With DFT (PBEsol), we obtain for LaYO3 in P2/m, monoclinic a cell volume per atom of 15 Å3/atom.
Calculations on ordered V5In0.5Ga0.5 in C2/m, monoclinic (biaxially strained by -2% in the (100) plane) with HSE06 hybrid DFT yield a theoretical band gap of 0.0 eV.
Calculations on NiAu3 in P4/mmm, tetragonal (biaxially strained by -1.5% in the (001) plane) with HSE06 hybrid DFT yield a lowest optical phonon frequency at Γ (imaginary shown as negative) of 72.11 cm⁻¹.
Calculations on In2Ga3P2Bi3 in R3m, rhombohedral with DFT (PBEsol) yield a cell volume per atom of 29 Å3/atom.
With PET-OMat-S (machine-learned potential), we obtain for SrRuIrSi2 in I-4m2, tetragonal a lowest optical phonon frequency at Γ (imaginary shown as negative) of 124.5 cm⁻¹.
Calculations on SrHgSn in P63mc with DFT-LDA yield a cell volume per atom of 27 Å3/atom.
Calculations on ordered Sn0.75Si0.25O2 in C2/m, monoclinic with optB88-vdW yield a theoretical band gap of 1.5 eV.
With DFT-LDA, we obtain for Ti5Si in Cmmm, orthorhombic a density of states N(E) averaged over approximately E_F ± 0.2 eV of 1.264 states/eV per atom.
With rev-vdW-DF2, we obtain for TlRhF6 in R-3, rhombohedral a cell volume per atom of 14 Å3/atom.
With PET-OMAD-S+D3(BJ) (machine-learned potential), we obtain for wurtzite MgTe in P6_3mc, hexagonal (biaxially strained by -0.75% in the (0001) plane) (remark: without LO-TO splitting) a highest optical phonon frequency at Γ of 277 cm⁻¹.
With DFT (PBEsol), we obtain for Li2O in Pnma (+0.8% uniaxial strain along [100]) a strain energy of 0.248 meV/atom and a uniaxial stress (tension positive) of 1.372 GPa.
Calculations on Nb2WZn in P4/mmm with r²SCAN+rVV10 yield a cell volume per atom of 16 Å3/atom.
With rVV10, we obtain for SbO in P-3m1, trigonal a cell volume per atom of 19 Å3/atom.
Calculations on SrZnAsI in R-3m, rhombohedral (lattice fixed to that of CaZnAsI) with DFT-LDA yield a theoretical direct gap E_g,dir of 0.449 eV.
Calculations on Ni2Al in Cmc2_1, orthorhombic (10 GPa) with HISS yield a cell volume per atom of 11 Å3/atom.
With DFT (PBEsol), we obtain for TiTaW2 in F-43m, cubic a density of states N(E) averaged over approximately E_F ± 0.2 eV of 1.097 states/eV per atom, a ⟨v_F⟩ of 5.356 10⁵ m/s, a shear modulus (VRH average) of 82.69 GPa, a VRH-averaged elastic modulus E of 222.2 GPa, a C11 of 352.0 GPa and a C12 of 179.4 GPa.
Calculations on Sc2ZnHfO6 in R3, rhombohedral with DFT (PBEsol) (remark: without LO-TO splitting) yield a highest optical phonon frequency at Γ of 670 cm⁻¹.
With r²SCAN+D3(BJ), we obtain for LaZnPO in R-3m, rhombohedral a harmonic mean of the directional hole effective masses of 0.423 m_e.
Calculations on Pb2CdO2Cl2 in C2/m, monoclinic with rVV10 yield a cell volume per atom of 22 Å3/atom.
Calculations on C54 TiGe2 in Fddd, orthorhombic (-1% [001] uniaxial strain) with PET-OMAD-S (machine-learned potential) yield a cell volume per atom of 15 Å3/atom. Experiment gives unstrained TiGe2 (Fddd) a volume of 15.97 Å³/atom (diffraction).
Calculations on Sc2ZrAl6 in P6/mmm with PBEsol+SOC yield a density of states N(E) averaged over approximately E_F ± 0.2 eV of 0.345 states/eV per atom.
Calculations on Al3AsSb2 in P-3m1, trigonal with DFT (PBEsol) yield a bulk modulus K of 74 GPa.
Calculations on Nb3WS8 in R3m, rhombohedral with rVV10 (remark: without LO-TO splitting) yield a highest optical phonon frequency at Γ of 379 cm⁻¹.
With r2SCAN meta-GGA, we obtain for CdTaN2 in I41/amd a cell volume per atom of 12 Å3/atom.